{"formula": "Pt2CuAl", "sg": "P4mm", "xc": "r2SCAN+SOC", "remark": "doubtful: it includes the strain energy of another functional's geometry", "E_form [eV atom⁻¹]": -0.5}
{"formula": "Zn3BiClI2", "sg": "Pm", "xc": "r2SCAN+D4+SOC", "E_form [eV atom⁻¹]": -0.6}
{"formula": "YInS3", "sg": "Cmc21", "xc": "HSE06+D3(BJ)", "E_form [eV atom⁻¹]": -1.6}
{"formula": "NiCu2Sn", "sg": "Amm2", "xc": "PBEsol", "E_form [eV atom⁻¹]": -0.1, "lab value": "NiCu2Sn (alloy, Fm-3m): formation enthalpy = -56.39 kJ/mol (298 K, tin solution drop calorimetry)"}
{"formula": "TaNi6In", "sg": "P4/mmm", "xc": "HSE06", "remark": "doubtful: it includes the strain energy of another functional's geometry", "E_form [eV atom⁻¹]": -0.2}
{"formula": "ordered In0.6Al0.4P0.4As0.6", "sg": "Imm2", "xc": "r²SCAN", "E_form [eV atom⁻¹]": -0.5}
{"formula": "Ga2IBr", "sg": "C2/m", "xc": "r2SCAN+D3(BJ)", "E_form [eV atom⁻¹]": -0.7}
{"formula": "SrLaAgSe3", "sg": "C2/m", "xc": "PET-OMAD-S (machine-learned potential)", "E_form [eV atom⁻¹]": -1.5}
{"formula": "ScZn2NiB", "sg": "P4/mmm", "xc": "HSE06", "E_form [eV atom⁻¹]": 0.0}
{"formula": "InAuSb2", "sg": "Pmm2", "xc": "PET-OMAD-S (machine-learned potential)", "remark": "doubtful: the cells may differ in a second way, such as a distortion that only some of them made, so their differences needn't come from the stated change", "E_form [eV atom⁻¹]": 0.0}
{"formula": "NiSnSb", "sg": "R-3m", "xc": "PET-OMat-S (machine-learned potential)", "E_form [eV atom⁻¹]": -0.1}
{"formula": "SrLaAsS", "sg": "R3m", "xc": "TM", "E_form [eV atom⁻¹]": -1.9}